DFT results

[DFT-LDA] Cd2ZnSTe2 (space group Imm2): formation energy from the elements = -0.44 eV atom⁻¹
[rev-vdW-DF2] ZrSnS2Se2 (space group Pm), sheet, 1 layer: formation energy from the elements = -0.84 eV atom⁻¹
[DFT (PBEsol)] zinc-blende InSb (space group F-43m): formation energy from the elements = -0.07 eV atom⁻¹; vs experiment: formation enthalpy -30.5 kJ/mol
[rVV10] VMo3Te8 (space group Pm): formation energy from the elements = -0.19 eV atom⁻¹
[DFT (PBE)] Hf2ZrTi3NiAl2 (space group Pm) (remark: doubtful: it includes the strain energy of another functional's geometry): formation energy from the elements = -0.28 eV atom⁻¹
[DFT (PBEsol)] lutetium nickel borocarbide (space group I4/mmm): formation energy from the elements = -0.53 eV atom⁻¹
[DFT (PBEsol)] BaCd2CTe (space group P3m1) (remark: doubtful: it includes the strain energy of another functional's geometry): formation energy from the elements = 0.07 eV atom⁻¹
[DFT (r2SCAN)] In2AlGaO6 (indium aluminum gallium oxide) (space group R3) (remark: doubtful: it includes the strain energy of another functional's geometry): formation energy from the elements = -2.18 eV atom⁻¹
[optB88-vdW] Pb4SeTe3 (space group P4/mmm) (remark: doubtful: it includes the strain energy of another functional's geometry): formation energy from the elements = -0.45 eV atom⁻¹
[SevenNet-0 (machine-learned potential)] Na5ClBr4 (space group I4/mmm): formation energy from the elements = -1.71 eV atom⁻¹
[WC] NiAs-type palladium monotelluride (remark: doubtful: it includes the strain energy of another functional's geometry): formation energy from the elements = -0.35 eV atom⁻¹; vs experiment: formation enthalpy -39 kJ/mol (298 K)
[rVV10] RbAuI3 (rubidium gold iodide) (space group C2/m) (remark: doubtful: it includes the strain energy of another functional's geometry): formation energy from the elements = -0.96 eV atom⁻¹
[DFT (PBE)] intermetallic IrCu5 (space group C2/m) (remark: doubtful: it includes the strain energy of another functional's geometry): formation energy from the elements = 0.09 eV atom⁻¹
[MACE-MPA-0+D3(BJ) (machine-learned potential)] cadmium diphosphate (space group C2/m): formation energy from the elements = -2.11 eV atom⁻¹
[DFT (PBEsol)] La2Pt3AuSn2Si2 (space group C2): formation energy from the elements = -0.80 eV atom⁻¹
[vdW-DF] CsRbZrF6 (space group P-3m1): formation energy from the elements = -3.73 eV atom⁻¹
[WC] Hf3TiO8 (hafnium titanium oxide) (space group I-42m) (remark: doubtful: it includes the strain energy of another functional's geometry): formation energy from the elements = -3.42 eV atom⁻¹
[DFT (r2SCAN)] BiSb3Se2Te4 (space group Cm) (remark: doubtful: it includes the strain energy of another functional's geometry): formation energy from the elements = -0.21 eV atom⁻¹
[DFT (PBEsol)] La3Y3Nb2O14 (lanthanum yttrium niobium oxide) (space group Pm): formation energy from the elements = -3.46 eV atom⁻¹
[rVV10] NbWMo2Te8 (niobium tungsten molybdenum telluride) (space group P-6m2): formation energy from the elements = -0.17 eV atom⁻¹
[DFT-LDA] intermetallic AgCu6 (space group C2/m) (remark: doubtful: it includes the strain energy of another functional's geometry): formation energy from the elements = 0.08 eV atom⁻¹
[DFT (PBE)] intermetallic Fe3Ni2 (space group C2/m): formation energy from the elements = 0.00 eV atom⁻¹
[DFT (PBEsol)] L12 PdAu3: formation energy from the elements = -0.07 eV atom⁻¹; vs experiment: PdAu3 (alloy, Fm-3m): formation enthalpy -32 kJ/mol (298 K, direct reaction calorimetry)
[DFT (PBEsol)] intermetallic Zr3ScInGa (space group P3m1) (remark: doubtful: it includes the strain energy of another functional's geometry): formation energy from the elements = -0.35 eV atom⁻¹